Calculated properties

With GGA-PBE, we obtain for Nb<sub>6</sub>AsP<sub>5</sub> [Imm2] (uniaxial strain ∥ [010]: +2.4%) a density of states within about 0.4 eV of the Fermi level of 0.278 states/eV per atom.
With HSE06@PBE, we obtain for GeSi<sub>2</sub>O<sub>6</sub> [C2] (+1% biaxial strain in (001), no Poisson relaxation) a calculated band gap of 6.4 eV.
Calculations on LaKTe<sub>2</sub> [R-3m] (uniaxial strain ∥ [1-100]: +1%) with revPBE yield a calculated band gap of 1.7 eV.
With PBE0@PBE, we obtain for Al<sub>2</sub>GaN<sub>3</sub> [P3m1] (-2% (0001) biaxial strain) a calculated band gap of 4.8 eV. In the lab, Al2GaN3 (alloy, P63mc) shows a band gap of 4.87 eV (film, optical transmittance and reflectance).
Calculations on cubic VSrO<sub>3</sub> (+1.2% (110) biaxial strain) with GGA-PBEsol yield a calculated band gap of 0.0 eV.
With GGA-PBE, we obtain for MgLaScO4 [I4mm] a calculated smallest direct gap of 2.943 eV.
Calculations on LuYSi<sub>2</sub>O<sub>7</sub> [C2] with MACE-MPA-0+D3(BJ) (machine-learned potential) yield a bulk modulus of 144 GPa.
Calculations on RuCoNiAl6 [P-3m1] (+2% biaxial strain in the (0001) plane) with PET-OMat-S (machine-learned potential) yield an energy relative to the unstrained cell of 6.077 meV/atom and a mean in-plane stress, positive in tension of 3.098 GPa.
With MACE-MPA-0 (machine-learned potential), we obtain for Mn<sub>2</sub>Ca<sub>3</sub>O<sub>7</sub> [Cmcm] (-3.6% (001) biaxial strain) an energy relative to the unstrained cell of 28.16 meV/atom and a mean in-plane stress, positive in tension of -11.45 GPa.
Calculations on AgCuIn4 [I422] with vdW-DF-C09 yield an elastic constant C33 of 122.3 GPa, an elastic constant C44 of 18.49 GPa, a Poisson's ratio (Hill average) of 0.338, a longitudinal speed of sound in a polycrystal of 3.506 km/s, a transverse speed of sound in a polycrystal of 1.735 km/s and an elastic Debye temperature of 210.8 K.
With GGA-PBEsol, we obtain for anatase TiO2 [I41/amd] a static dielectric constant of 49. When it is measured, the static permittivity is 31 (anatase).
Calculations on Al<sub>2</sub>AsP [P-4m2] (uniaxial strain ∥ [001]: +3%) with DFT-LDA yield a static dielectric constant of 11.
Calculations on Al5PAs4 [R3m] with GGA-PBEsol yield a lattice constant a of 3.988 Å, a lattice constant c of 48.83 Å, a density of 3.449 g/cm³ and a mean distance to the nearest neighbour of 2.430 Å.
With mBJ, we obtain for KNaSbNbO<sub>6</sub> [F-43m] (-1.5% (110) biaxial strain) (remark: doubtful) an electron effective mass of 0.35 m_e.
Calculations on SnZnMgGeO6 [R3] with PW91 (remark: doubtful: it includes the strain energy of another functional's geometry) yield a formation energy of -1.8 eV/atom.
With GGA-PBE, we obtain for Mo2CrN3 [P-3m1] (at 1.5 GPa) a magnetic moment of 0.4 μB/atom.
Calculations on an isolated sheet of CrWSn<sub>2</sub>S<sub>8</sub> (strained +3% along both in-plane axes) with r2SCAN meta-GGA (remark: doubtful: the average over energy may be far from the value at the Fermi level itself, and can even change the other way) yield a density of states within about 0.2 eV of the Fermi level of 0.367 states/eV per atom.
With GGA-PBEsol, we obtain for Cu<sub>6</sub>Au [R-3m] (uniaxial strain ∥ [0001]: -1.5%) (remark: doubtful) a mean transverse strain of 0.551 %.
Calculations on Pb2RuTiO6 [No. 87] (at the lattice parameters of Pb2RuSnO6) with r2SCAN meta-GGA yield a density of states within about 0.2 eV of the Fermi level of 0.248 states/eV per atom, a spin polarisation near the Fermi level of -100 % and a largest spin moment on one atom of 1.463 μB.
Calculations on TiOBr<sub>2</sub> [P4/mmm] with DFT-LDA yield a volume of 23 Å³/atom.
Calculations on Nb<sub>4</sub>CN<sub>3</sub> [Cmmm] with GGA-PBE yield a density of states within about 0.2 eV of the Fermi level of 0.424 states/eV per atom.
With PET-OMAD-S (machine-learned potential), we obtain for InS [Fm-3m] (remark: doubtful: it includes the strain energy of another functional's geometry) an energy relative to the P-6m2 structure of 62.86 meV/atom.
With r2SCAN meta-GGA, we obtain for SnPdSc [F-43m] a density of states within about 0.2 eV of the Fermi level of 0.864 states/eV per atom and a mean Fermi velocity of 3.698 10⁵ m/s.
With MACE-MPA-0 (machine-learned potential), we obtain for Ni<sub>3</sub>PtSi<sub>4</sub> [Pm] (-1.2% (010) biaxial strain) an energy relative to the unstrained cell of 1.774 meV/atom and a mean in-plane stress, positive in tension of -1.850 GPa.